DFT results

When 1T-PtSSe (P3m1 atomic arrangement with 50% mixed pairs) is calculated with PBE+D3(BJ), the volume is 18 Å³/atom.

When ordered HgSe₀.₅Te₀.₅ (space group P4̄m2) is calculated with r²SCAN, the volume is 33 Å³/atom.

We ran GGA-PBE on CuSeS (space group Pca2₁) and found that its volume is 18 Å³/atom.

We ran GGA-PBE on BaTiAu₄Al₄ (space group P4mm) and found that its volume is 21 Å³/atom.

We ran SevenNet-l3i5 (machine-learned potential) on ordered W₁.₅Mo₀.₅IrCu (space group Pm) (under biaxial strain of +3% in the (010) plane) and found that its volume is 15 Å³/atom.

We ran PET-OMat-S (machine-learned potential) on TaMo₃N₂ (space group C2/m) and found that its volume is 12 Å³/atom.

In the lab, unstrained HfO2 (P21/c) shows a volume of 11.53 Å³/atom (diffraction). When monoclinic HfO₂ (space group P2₁/c) (under biaxial strain of +3% in the (001) plane) is calculated with GGA-PBE, the volume is 12 Å³/atom.

When NiPt₃Pd₂Au₂ (space group Fmm2) is calculated with EAM (force field), the volume is 15 Å³/atom.

When SrPbSn₂O₆ (space group P4/mmm) is calculated with LAK, the volume is 14 Å³/atom.

We ran PET-OMAD-S+D3(BJ) (machine-learned potential) on W2Mo2S3Se5 (space group P3m1) (at 8 GPa) and found that its volume is 16 Å³/atom.

When CeHf₃Si₄ (space group Pm) (-0.5% uniaxial strain parallel to [100]) is calculated with r²SCAN, the volume is 18 Å³/atom.

We ran PET-OMat-S (machine-learned potential) on Cd₂ZnS₃ (space group I4̄m2) (under biaxial strain of -3% in the (001) plane) and found that its volume is 23 Å³/atom.